First-principles data

Crystal	Symmetry	Case	Functional	Remark	Result	observed
Ge3La4Se3Y2	C2/m	-	PET-OMAD-S (machine-learned potential)	-	heat of formation -1.37 eV per atom	-
C6H10S2	P2_1/c	+0.75% biaxial strain in the (001) plane	HISS	-	calculated electronic band gap 5.34 eV	-
ordered Sr0.2Ca0.8Ag	P4/mmm	-0.5% biaxial strain in the (001) plane	GGA-PBEsol	-	density of states within about 0.2 eV of the Fermi energy 0.692 states/eV per atom; E_strained − E_unstrained 0.336 meV per atom; average in-plane normal stress (+ tensile, − compressive) -0.388 GPa	-
ordered Ge0.5Si0.5O2	I4_1md	+1.5% biaxial strain in the (001) plane	PBEsol+D3(BJ)	-	E_strained − E_unstrained 4.901 meV per atom; average in-plane normal stress (+ tensile, − compressive) 6.304 GPa	-
Al3Pt2	P-3m1	+0.75% shear strain between [0001] and [1-100]	LAK	-	density of states within about 0.2 eV of the Fermi energy 0.162 states/eV per atom	-
LiNbPtZn	F-43m	-	r²SCAN	-	volume 14.5 Å³ per atom	-
Ta2MoSiC4	P3m1	-	r²SCAN	-	heat of formation 0.05 eV per atom	-
ordered W0.75Mo0.25O3	Pmm2	at 12 GPa	HSE06@PBE	-	calculated electronic band gap 2.03 eV	-
Li6Mg2Sr	Immm	-	HSE	-	heat of formation 0.05 eV per atom	-
BiP2SbTe6	Cm	-3% biaxial strain in the (100) plane	r2SCAN+D3(BJ)	doubtful: the gap is so narrow that the bands may be crossed or inverted	calculated electronic band gap 0.13 eV	-
Co8Hf	I4/mmm	spins ferromagnetic	r²SCAN	-	total magnetic moment per atom 1.39 μB/atom	-
Pd5Au	C2/m	-	GGA-PBEsol	without LO-TO splitting	ω_max(Γ) 223 cm-1	-
Ca3O8V2	C2	-	AM05	-	me* 2.26 m_0	-
C4H10N2S4	P2_1/c	at 8 GPa	PET-OMAD-S+D3(BJ) (machine-learned potential)	-	lowest zone-center optical phonon frequency (negative if imaginary) 50.22 cm-1	-
Al2NdNi	Cmcm	-	GGA-PBEsol	-	volume 18.2 Å³ per atom	-
ScHI2	R3m	-	r2SCAN+D3(BJ)	-	second-order elastic constant C13 5.67 GPa; second-order elastic constant C33 33.55 GPa; second-order elastic constant C44 7.06 GPa; Poisson's ratio νH in the Hill approximation 0.263	-
Ta2Pb	I4/mmm	-	GGA-PBEsol	-	volume 19.4 Å³ per atom	-
NiOsPtRh	Pmmm	+2.4% biaxial strain in the (010) plane	MVS	-	calculated electronic band gap 0.00 eV	-
BaGa3H3Ra2Si3	R3	-	GGA-PBEsol	-	K0 51 GPa	-
FeNi4Pt	Cmmm	+3% biaxial strain in the (100) plane	GGA-PBEsol	-	density of states within about 0.2 eV of the Fermi energy 1.066 states/eV per atom; DOS spin polarization near EF -64.92 %; maximum atom-resolved spin moment 2.906 μB; E_strained − E_unstrained 15.81 meV per atom; average in-plane normal stress (+ tensile, − compressive) 6.880 GPa	-
B4C2CoIr3La2	C222	-	SevenNet-l3i5 (machine-learned potential)	-	volume 12.9 Å³ per atom	-
Nb	Pm-3n	-	r²SCAN	-	volume 18.5 Å³ per atom	Nb (Im-3m): volume 17.98 Å³/atom (diffraction)
MoNi2Rh	P4/mmm	-	HSE	-	total magnetic moment per atom 0.30 μB/atom	-
CoMoTaTi	Imm2	-	PET-OMat-S (machine-learned potential)	-	shear modulus (VRH average) 61.67 GPa; Hill-averaged Young's modulus 166.0 GPa; Poisson's ratio νH in the Hill approximation 0.346; polycrystalline longitudinal sound velocity 5.016 km s⁻¹; polycrystalline transverse sound velocity 2.434 km s⁻¹; θD^el 328.0 K	-
BrCaO6Rh	P312	+2.4% biaxial strain in the (0001) plane, other dimensions held	HSE	-	calculated electronic band gap 2.37 eV	-
BrN3O3Os	P6_3mc	-	GGA-PBEsol	doubtful	direction-averaged hole mass mh (harmonic mean) 3.289 m_0	-
C16H22O8	P-1	at 3 GPa	HSE06+D3(BJ)	-	volume 7.9 Å³ per atom	C16H22O8 (P-1) at ambient pressure: volume 9.77 Å³/atom (293 K, diffraction)
CoFe6Si	P4/mmm	-	r²SCAN	-	total magnetic moment per atom 2.04 μB/atom	-
BaIn2Ir	Cmcm	+1% biaxial strain in the (001) plane	GGA-PBEsol	-	volume 25.3 Å³ per atom	unstrained BaIn2Ir (Cmcm): volume 25.71 Å³/atom (diffraction)
Sn3Ge2Si7	P3m1	-1% biaxial strain in the (11-20) plane	r2SCAN+SOC	-	E_strained − E_unstrained 2.543 meV per atom; average in-plane normal stress (+ tensile, − compressive) -1.716 GPa	-
HScSeTe	Cmc2_1	-	HSE06+D3	-	volume 24.4 Å³ per atom	-
Cs2SnBrCl3I2	Aem2	-	PBE0-1/3	doubtful: it includes the strain energy of another functional's geometry	energy difference ΔE with respect to the Fmm2 ordered configuration 4.749 meV per atom	-